Computed values

At the CHGNet 0.3.0 (machine-learned potential) level, Cu3CeBa2O7 [#47] shows a volume of 14 Å^3/atom.
According to LDA, Nb2TaCr3C6 [#174] has a volume of 10 Å^3/atom.
At the MEAM (force field) level, FeCoNi [I4mm] (at 4 GPa) shows a volume of 11 Å^3/atom.
At the PET-MAD-S 1.6 (machine-learned potential) level, SnGe3O8 [#47] (biaxially strained by -3% in the (001) plane) shows a volume of 10 Å^3/atom.
According to PBEsol, Mo3W4 [#42] (uniaxial strain ∥ [010]: +2%) has a volume of 16 Å^3/atom.
In the lab, Ir3Ta (Pm-3m) shows a volume of 14.67 Å³/atom (diffraction). At the LDA level, Cu3Au-type Ir3Ta shows a volume of 14 Å^3/atom.
In the lab, NiSb (P63/mmc) shows a volume of 17.22 Å³/atom (diffraction). At the SevenNet-0 (machine-learned potential) level, breithauptite (NiSb) [P63/mmc] shows a volume of 18 Å^3/atom.
At the PBE level, AlGaIn2Sb4 [#156] (biaxially strained by -2.4% in the (11-20) plane) shows a volume of 32 Å^3/atom.